First-principles data

Crystal; Symmetry; experimental value; Functional; Volume [Å3/atom]
GeInO7ScSi; P1, triclinic; -; GGA-PBEsol; 12.2
Si2CGe; R3m; -; GGA-PBE; 16.2
ordered CdS0.2Te0.8; Cm, monoclinic; -; r²SCAN; 33.2
AlGa5P6; Cm, monoclinic; -; SevenNet-l3i5 (machine-learned potential); 20.9
ordered Mg0.6Zn0.4O; C2/m, monoclinic; -; GGA-PBEsol; 9.5
ordered ZnGe0.5Si0.5N2; Pc, monoclinic; -; GGA-PBE; 11.1
ordered CdSe0.25Te0.75; Cm, monoclinic; -; GGA-PBE; 34.7
AsGaIn2P2; Cc, monoclinic; -; GGA-PBEsol; 24.3
InLiO6W2; Fm-3m, cubic; -; PET-MAD-S 1.6 (machine-learned potential); 12.1
Sb2SeTe2; Pm, monoclinic; Sb2SeTe2 (R-3m): volume 30.32 Å³/atom (302 K, diffraction); PBE+D3(BJ); 29.8
Ge2LaMn2; I4/mmm, tetragonal; -; GGA-PBE; 18.3
Cr3B4; Immm; volume 8.20 Å³/atom (diffraction); GGA-PBE; 8.0
ordered LiCl0.75Br0.25; C2/m, monoclinic; -; PET-OMat-S (machine-learned potential); 18.0
NbAs; I41md; volume 17.39 Å³/atom (diffraction); r²SCAN; 17.6
MoPtS3Se; Pm, monoclinic; -; rVV10; 21.1
ordered K0.5Na0.5LaSn2O6; Pmm2, orthorhombic; -; SevenNet-l3i5 (machine-learned potential); 13.6
orthorhombic copper germanium selenide; -; Cu2GeSe3 (Cc): volume 21.48 Å³/atom (293 K, diffraction); GGA-PBE; 22.4
LaRu2Si2; I4/mmm, tetragonal; -; GGA-PBE; 18.0
Lu3AlO6; R-3; -; GGA-PBEsol; 12.3
tungsten digermanide (WGe2); I4/mmm, tetragonal; -; r²SCAN; 15.1
ordered Al0.5Ga1.5O3; Cm, monoclinic; -; DFT-LDA; 10.2
Hg6SeTe5; Cm, monoclinic; -; GGA-PBEsol; 33.5
wurtzite boron nitride; -; BN (F-43m): volume 5.91 Å³/atom (diffraction); non-SCC DFTB+LJ (tight binding); 6.6
GeO6Si2; C2, monoclinic; -; rigid-ion Morse (force field); 13.7
AsHf2Pb2Sr2; Cc, monoclinic; -; GGA-PBE; 28.9
CdLi2O4Si; Pmn21, orthorhombic; CdLi2O4Si (Pnma): volume 11.11 Å³/atom (diffraction); MACE-MPA-0 (machine-learned potential); 11.6
CHf2N5Zr4; C2/m, monoclinic; -; PET-MAD-S 1.6 (machine-learned potential); 12.1
WC-type TaC; P-6m2; TaC (Fm-3m): volume 11.04 Å³/atom (diffraction); PET-MAD-S 1.6 (machine-learned potential); 11.6
Mo3NaS3; P63/m, hexagonal; -; SevenNet-0+D3(BJ) (machine-learned potential); 17.6
GeNiPdSi; Pmn21, orthorhombic; -; GGA-PBE; 14.5
body-centered tetragonal zinc oxide; -; ZnO (P63mc): volume 11.90 Å³/atom (293 K, diffraction); GGA-PBEsol; 12.4
H3HgNa; Pm-3m, cubic; -; GGA-PBEsol; 12.2